Computed values

crystal	symmetry	case	theory	remark	result	expt.
Ni	Fm-3m	-	SCAN	-	magnetic moment 0.78 μB per atom	saturation moment per atom = 0.61 μB (fcc)
SnI2	-	two-dimensional (2D) nanosheet, on the lattice of PbI2	PBE	-	lowest optical phonon at the zone centre (negative if imaginary) 49.55 cm⁻¹	-
cubic FeCoMn4O8	F-43m	-	PBE+U	-	volume 11.3 Å³ per atom	-
tetragonal CdSn2CuO4	P4mm	-	optB88-vdW	-	volume 16.8 Å³ per atom	-
CsCl-type YZn	-	-1% biaxial strain in the (111) plane	LDA	-	lowest optical phonon at the zone centre (negative if imaginary) 147.7 cm⁻¹	-
trigonal Ga2AlN2Sb	P3m1	-	SevenNet-0 (machine-learned potential)	-	lowest optical phonon at the zone centre (negative if imaginary) 23.06 cm⁻¹	-
hexagonal Mg3Ir	P6_3/mmc	+3% biaxial strain in the (0001) plane	PET-OMat-S (machine-learned potential)	-	energy relative to the unstrained cell 16.45 meV/atom; mean in-plane stress, positive in tension 4.524 GPa	-
tetragonal In3GaSb2As2	P-4m2	-	PBE+D3	-	calculated band gap 0.00 eV	-
monoclinic Ba2BiTaO6	-	-	PBEsol	-	volume 15.5 Å³ per atom	-
tetragonal ordered Sn0.5Si0.5O2	I4_1md	+2.4% biaxial strain in the (001) plane, other dimensions held	r2SCAN	-	hole mass (harmonic mean over directions) 1.534 m_e; energy relative to the unstrained cell 13.80 meV/atom; mean in-plane stress, positive in tension 9.085 GPa	-
trigonal In3GaSe3S	P3m1	at 4 GPa	PBE+D3(BJ)	-	volume 24.6 Å³ per atom	-
tetragonal TaW6	I4/mmm	+1.5% biaxial strain in the (001) plane	r2SCAN	-	density of states within about 0.2 eV of the Fermi level 0.333 states/eV per atom	-
MgZn3O4	Amm2	-	r2SCAN	-	calculated band gap 1.76 eV	Mg0.25Zn0.75O (alloy, wurtzite, P63mc): band gap = 3.8 eV (film, 300 K, optical absorption)
ZrTi6N7	R-3m	-0.75% uniaxial strain along [1-100]	PBE	-	volume 9.9 Å³ per atom	-
tetragonal LiBeAs	P4/nmm	-	PBE	-	static dielectric constant 16.2	-
cubic KScTi2O6	Fm-3m	-	PBE	-	shear modulus (Hill average) 97.34 GPa; Young's modulus (Hill average) 247.1 GPa; elastic constant C11 333.8 GPa; elastic constant C12 100.6 GPa; elastic constant C44 86.26 GPa	-
cubic CoNiSi4	Fd-3m	-	r2SCAN	-	volume 12.6 Å³ per atom	-
Ti5CN4	C2/m	-2% biaxial strain in the (001) plane	GFN1-xTB (tight binding)	-	energy relative to the unstrained cell 9.374 meV/atom; mean in-plane stress, positive in tension -8.584 GPa	-
tetragonal Sr2ZrRuO6	P4/mmm	-	LAK	not the ground state	density of states within about 0.2 eV of the Fermi level 0.190 states/eV per atom; spin polarisation near the Fermi level -89.57 %	-
tetragonal ordered Cd0.5Zn0.5S	P-4m2	-	PBE	-	lattice constant a 3.999 Å; lattice constant c 5.746 Å; density 4.370 g/cm³; mean distance to the nearest neighbour 2.422 Å; shortest distance from Cd to its first shell of neighbours 2.551 Å; longest distance from Cd to its first shell of neighbours 2.551 Å	-
L12 PdAu3	Pm-3m	-	r2SCAN+rVV10	doubtful	mean Fermi velocity 9.525 10⁵ m/s	-
I	Fmmm	at 2 GPa	vdW-DF-C09	-	volume 35.1 Å³ per atom	I (Cmce) at ambient pressure: volume = 41.15 Å³/atom (100 K, diffraction)
hexagonal NbWS4	P-6m2	+1% biaxial strain in the (0001) plane	GFN1-xTB (tight binding)	without LO-TO splitting	highest zone-center phonon 428 cm⁻¹	-
GeSi2O6	C222	+2% biaxial strain in the (100) plane, other dimensions held	optB88-vdW	-	electron effective mass 0.53 electron masses	-
tetragonal RuCoPtIr	P4mm	on the lattice of RuCoPtNi	r2SCAN+rVV10	-	density of states within about 0.2 eV of the Fermi level 0.847 states/eV per atom; mean Fermi velocity 4.430 10⁵ m/s; spin polarisation near the Fermi level -27.14 %; largest spin moment on one atom 1.682 μB	-
rhombohedral La3ScO6	R-3	-	PBE	-	formation energy -3.48 eV per atom	-
orthorhombic Pd3Ag3Sn2	Pmm2	-	SevenNet-l3i5 (machine-learned potential)	-	lowest optical phonon at the zone centre (negative if imaginary) 47.38 cm⁻¹	-
InGaSe2	I222	-0.75% biaxial strain in the (001) plane	PBEsol	-	energy relative to the unstrained cell 0.730 meV/atom; mean in-plane stress, positive in tension -0.569 GPa	-
rhombohedral Ba4CrW2O12	R-3m	-	PBE+U	-	largest spin moment on one atom 2.160 μB	-
SrCaSn2O6	Fm-3m	at 2.5 GPa	revTPSS	-	volume 13.2 Å³ per atom	-
LaOH	Fddd	at 12 GPa	PBEsol	-	hole mass (harmonic mean over directions) 1.046 m_e	-
hexagonal Zr3O	P6_322	-	r2SCAN	-	density of states within about 0.2 eV of the Fermi level 0.630 states/eV per atom	-